compound; space group; system; experiment; theory; remark; result
Li2SbAsO6; R-3; R-3 order with 0% unlike pairs; -; SevenNet-l3i5 (machine-learned potential); -; mean atomic volume 10.9 A^3/atom
In3PAs2; P3m1; -; -; rSCAN; doubtful: it includes the strain energy of another functional's geometry; formation enthalpy -0.37 eV per atom
Li2BiNbO6; P4/m; -; -; DFT (r2SCAN); -; "unit-cell edge length a 5.479 Å; lattice constant c 4.006 Å; density 5.685 g cm⁻³; mean nearest-neighbour (NN) spacing 2.070 Å; min. Li–1NN distance 2.412 Å; maximum first-shell bond length around lithium 2.412 Å"
ZnGaAlO4; Imma; -; -; MACE-MPA-0+D3(BJ) (machine-learned potential); -; incompressibility 187 GPa
Ti2HfCN2; I4/mmm; -; -; DFT (r2SCAN); -; formation enthalpy -1.61 eV per atom
AuBiZr2O6; P4/mmm; -; -; DFT (PBEsol); -; mean atomic volume 13.6 A^3/atom
NiSi; Pmmn; -1.2% biaxial strain in the (100) plane; unstrained NiSi (Pnma): band gap = 0 eV (a metal, no gap); DFT (PBEsol); -; calculated bandgap energy 0.00 eV
NbO2; I41/amd; -; -; revTPSS; -; near-Fermi-level density of states (DOS, window half-width ≈ 0.2 eV) 0.242 states/eV per atom